Calculated properties

* Sr₂H₃NO₆ (P6̄2m), Ba substituting for Sr, 1 out of 4: sX-LDA computed widest band gap in the vicinity of the Fermi level 4.573 eV, computed gap between the highest occupied and lowest unoccupied levels 4.573 eV
* Zn₃In₂Se₆ (R3): DD-r2SCANH computed widest band gap in the vicinity of the Fermi level 2.094 eV, computed gap between the highest occupied and lowest unoccupied levels 2.094 eV
* K₃YCl₆ (R3̄): LDA computed widest band gap in the vicinity of the Fermi level 4.975 eV, computed gap between the highest occupied and lowest unoccupied levels 4.975 eV
* Na₂YbCdSb₂ (Pmc2₁), Ag substituting for Cd, 1 out of 4: HSE (remark: 4f levels left out) computed widest band gap in the vicinity of the Fermi level 0.845 eV, computed gap between the highest occupied and lowest unoccupied levels 0.000 eV
* MgMn2P2O8F2 (P1), neutral Mg-on-Mn antisite (site 1 of 2), 30-atom cell: HSE computed widest band gap in the vicinity of the Fermi level 2.522 eV, computed gap between the highest occupied and lowest unoccupied levels 2.522 eV, total spin magnetic moment of the cell 11 μB, largest atomic spin magnetic moment 3.462 μB
* Sc6MoO12 (R-3), Sn substituting for Sc, 1 in 18: DSH (remark: doubtful) computed widest band gap in the vicinity of the Fermi level 2.826 eV
* gamma-gallium selenide, Re substituting for Ga (site 2 of 2), x_Re = 7.14%: HSE computed widest band gap in the vicinity of the Fermi level 1.359 eV, computed gap between the highest occupied and lowest unoccupied levels 1.359 eV; vs experiment: undoped GaSe (R3m): band gap = 2.01 eV (295 K, photoluminescence peak)
* wolframite nickel tungstate: HSE (remark: not the ground state) computed widest band gap in the vicinity of the Fermi level 3.688 eV, computed gap between the highest occupied and lowest unoccupied levels 3.688 eV, largest atomic spin magnetic moment 1.757 μB; vs experiment: band gap = 3.0 eV (monoclinic wolframite, powder, 300 K, optical absorption), ordered moment = 2.25 μB (single crystal, for Ni, single-crystal neutron diffraction)
* PNO (Cc), As substituting for N, x_As = 25%: HSE computed widest band gap in the vicinity of the Fermi level 3.915 eV, computed gap between the highest occupied and lowest unoccupied levels 3.915 eV
* Cs₂Ag₂HfSe₄ (C222): HSE12 computed widest band gap in the vicinity of the Fermi level 3.010 eV, computed gap between the highest occupied and lowest unoccupied levels 3.010 eV
* wurtzite zinc selenide (P6₃mc): HSE computed widest band gap in the vicinity of the Fermi level 2.377 eV, computed gap between the highest occupied and lowest unoccupied levels 2.377 eV; vs experiment: band gap = 2.83 eV (wurtzite, 300 K)
* MgSnPAs (I2₁2₁2₁), Te substituting for As, 1 out of 8: vdW-DF3-opt2 computed widest band gap in the vicinity of the Fermi level 0.721 eV, computed gap between the highest occupied and lowest unoccupied levels 0.000 eV
* Sc₂In₃AlN₆ (P2/m), O substituting for N (next to 2 Al, 3 In and 1 Sc), 1 out of 12: r2SCAN+rVV10 computed widest band gap in the vicinity of the Fermi level 0.919 eV, computed gap between the highest occupied and lowest unoccupied levels 0.000 eV
* MgAg₂GeS₄ (I4̄): optB86b-vdW computed widest band gap in the vicinity of the Fermi level 1.279 eV, computed gap between the highest occupied and lowest unoccupied levels 1.279 eV
* zirconium trisulfide (P2₁/m), Fe substituting for S (site 1 of 3), x_Fe = 4.17%: HSE computed widest band gap in the vicinity of the Fermi level 1.215 eV, computed gap between the highest occupied and lowest unoccupied levels 1.215 eV, total spin magnetic moment of the cell 2 μB, largest atomic spin magnetic moment 2.818 μB; vs experiment: undoped ZrS3 (monoclinic, P21/m): optical gap = 2.17 eV (single crystal, optical transmission)
* Al7P5Sb2 (Cm): HSE computed widest band gap in the vicinity of the Fermi level 0.779 eV, computed gap between the highest occupied and lowest unoccupied levels 0.779 eV